Simulation summary

HSE06 predicts that Be3Zn3S4Te2 in P3m1 has a CBM effective mass of 0.24 m₀.
r²SCAN+D3(BJ) gives Sn$_{3}$Pt$_{2}$S$_{10}$ in P$\bar{3}$m1 a heat of formation of -0.5 eV atom⁻¹.
LDA gives naphthalene (C$_{10}$H$_{8}$) (at 1.5 GPa) a m$_{h}$* (harmonic average over directions) of 2.126 m₀.
PBEsol gives SrMg$_{2}$SnGe in I4mm a volume of 25 Å³ per atom.
optB88-vdW gives Ag$_{8}$CuIn$_{3}$ in P3m1 a heat of formation of 0.1 eV atom⁻¹.
vdW-DF3-opt2 gives HfOBr$_{2}$ in R3m (at 0.5 GPa) a volume of 20 Å³ per atom.
MACE-MPA-0 (machine-learned potential) gives dimanganese boride in Fddd ((100) in-plane biaxial strain of +3%) a volume of 9 Å³ per atom. Experiment gives unstrained Mn2B (I4/mcm) a volume of 9.29 Å³/atom (diffraction).
HISS gives Al$_{4}$W$_{5}$ in I4/mmm a calculated band gap of 0.0 eV.
r²SCAN+rVV10 gives P$_{2}$Se in P$\bar{3}$m1 a volume of 20 Å³ per atom.
PBEsol gives Sr$_{3}$Cd$_{2}$SnGe in Imm2 a heat of formation of -0.5 eV atom⁻¹.
rVV10 gives C$_{6}$H$_{9}$N$_{3}$S$_{2}$ in P2$_{1}$ ((001) in-plane biaxial strain of +3%) (remark: doubtful) a m$_{h}$* (harmonic average over directions) of 6.707 m₀.
r2SCAN gives LaNbVSi$_{2}$C in P4/mmm (at 10 GPa) a DOS near E$_{F}$ (about ±0.4 eV) of 0.509 states/eV per atom.
PBEsol gives HfScRu in Pmmm a volume of 18 Å³ per atom.
DD-RSH-CAM predicts that Mg$_{3}$Nb$_{2}$O$_{8}$ in C2/m (-3% uniaxial deformation along [100]) has an optical absorption threshold at 10 per micron of 8.023 eV, a power reflection coefficient at 589 nm of 8.341 %, an index of refraction at 589 nm of 1.812, an Im(ñ) at 589 nm of 0.000, an index of refraction at 193 nm of 2.067 and an Im(ñ) at 193 nm of 0.000.
WC predicts that Mn$_{2}$Ru$_{3}$Pt$_{2}$Ni$_{3}$ in P4/mmm has a net magnetic moment μ of 0.7 μB per atom.
r²SCAN+D3(BJ) gives Sb$_{2}$Ga$_{2}$SSe$_{5}$ in Cm (+0.75% uniaxial deformation along [001]) an elastic strain energy of 0.254 meV atom⁻¹ and an applied uniaxial stress (σ > 0 for tension) of 0.495 GPa.